{"compound": "FeOCl", "space_group": "Pmmn, no. 59", "method": "optB86b-vdW", "remark": "in its own antiferromagnetic order", "net magnetic moment μ [μ_B/atom]": 0.00}
{"compound": "InSb2S4Cl", "space_group": "C2/m, no. 12", "experiment": "a = 19.877, b = 3.852, c = 11.484 Å (293 K, X-ray diffraction, on the paper's own axes)", "method": "revPBE+D3", "unit-cell edge length a [Å]": 19.465, "length of lattice vector b [Å]": 3.836, "cell parameter along the c axis [Å]": 11.217, "β angle [°]": 117.67}
{"compound": "ferroelectric Sn2P2S6", "method": "SCAN", "formation energy [eV per atom]": -0.41}
{"compound": "hcp Tc", "space_group": "P63/mmc", "experiment": "volume = 14.30 Å³/atom (diffraction)", "method": "vdW-DF3-opt2", "average volume per atom [Å3/atom]": 14.2}
{"compound": "CeNiC2", "space_group": "Amm2, no. 38", "method": "OFR2", "average volume per atom [Å3/atom]": 12.8}
{"compound": "chalcopyrite MgSiP2", "space_group": "I-42d, no. 122", "experiment": "volume = 20.65 Å³/atom (diffraction)", "method": "rev-vdW-DF2", "average volume per atom [Å3/atom]": 21.0}
{"compound": "trirutile-type NiTa2O6", "experiment": "a = 4.722, c = 9.15 Å (diffraction)", "method": "r²SCAN+D4", "unit-cell edge length a [Å]": 4.718, "cell parameter along the c axis [Å]": 9.076}
{"compound": "Ti3O5(OH)2", "space_group": "C2/m, no. 12", "method": "revPBE+D3", "formation energy [eV per atom]": -2.35}